First-principles data

At the r²SCAN+D3(BJ) level, C6H10S2 [P21/c, #14] (-1.5% biaxial strain in the (001) plane) shows a directionally averaged hole effective mass (harmonic mean) of 1.290 m_0.
At the r²SCAN+rVV10 level, Sn2Te3 [R-3m] (+3% biaxial strain in the (0001) plane, other dimensions held) (remark: doubtful: it relaxed to a cell whose proportions differ from the given one's by over 8%) shows a D(E) averaged from about 0.2 eV below to about 0.2 eV above EF of 0.205 states/eV per atom, a strain energy per atom of 17.12 meV atom⁻¹ and a mean biaxial stress (tension positive) of 2.552 GPa.
According to PET-OMat-S (machine-learned potential), Nb2W3Sn [Cmmm, #65] has a modulus of rigidity (Hill average) of 62.87 GPa, a VRH Young's modulus of 171.3 GPa, a polycrystalline Poisson's ratio ν (Hill average) of 0.362, a polycrystalline P-wave velocity of 4.647 km/s, a speed of sound (shear waves, polycrystal) of 2.158 km/s and a Debye temperature from elastic wave velocities of 278.4 K.
At the GGA-PBEsol level, RuCo5Cu2 [P-6m2, #187] (+2.25% shear strain between [11-20] and [0001]) shows an avg. NN distance rNN of 2.443 Å, a shortest Co–X distance (X in the first shell) of 2.397 Å and a maximum distance from Co to its first-shell neighbors of 2.565 Å.
At the PET-OMat-S (machine-learned potential) level, ZrZnSnAl [Pmmm, #47] shows an average volume per atom of 19 Å3/atom.
At the r2SCAN meta-GGA level, Ti2V2C3 [R3m, #160] (at 12 GPa) shows a theoretical energy gap of 0.0 eV.
At the GGA-PBEsol level, CdAuF5 [P-1, #2] shows an effective mass of electrons of 2.99 m_0.
At the RPA@r²SCAN level, ordered HfS1.5Se0.5 [Pm, #6] shows an E_form of -1.7 eV atom⁻¹.
Measurements on unstrained PtSn2 (Fm-3m) find a volume of 22.19 Å³/atom (diffraction). According to r²SCAN+SOC, fluorite-type PtSn2 (-1.5% biaxial strain in the (111) plane) has an average volume per atom of 22 Å3/atom.
At the r2SCAN meta-GGA level, Ni4Cu3 [I4/mmm] (+0.75% biaxial strain in the (001) plane) shows an out-of-plane strain ε⊥ for the (001) orientation of -0.999 %.
At the HSE06 hybrid DFT level, ScNi4Zn [F-43m, #216] shows an E_form of -0.3 eV atom⁻¹.
According to SevenNet-0 (machine-learned potential), MgHf2C [R3m, #160] has a compression modulus of 91 GPa.
At the optB86b-vdW level, U2Fe3Al [P63/mmc, #194] (remark: doubtful: it includes the strain energy of another functional's geometry) shows an E_form of -0.2 eV atom⁻¹.
According to HISS, manganese aluminium boride MAB phase [Cmmm, #65] (+1% uniaxial strain along [001]) (remark: doubtful: the run may have ended in a false, metastable or unconverged electronic or spin state) has a magnetization M of 0.4 μ_B/atom.
According to SevenNet-l3i5 (machine-learned potential), Cs2YScS4 [P-3m1, #164] has a C44 of 20.76 GPa, a polycrystalline Poisson's ratio ν (Hill average) of 0.269, a polycrystalline P-wave velocity of 4.315 km/s, a speed of sound (shear waves, polycrystal) of 2.425 km/s and a Debye temperature from elastic wave velocities of 265.2 K.
At the HSE06+BSE level, Te2O3F2 [P-1, #2] (+3.6% uniaxial strain along [100]) shows a 50th-percentile optical transition energy of 6.723 eV.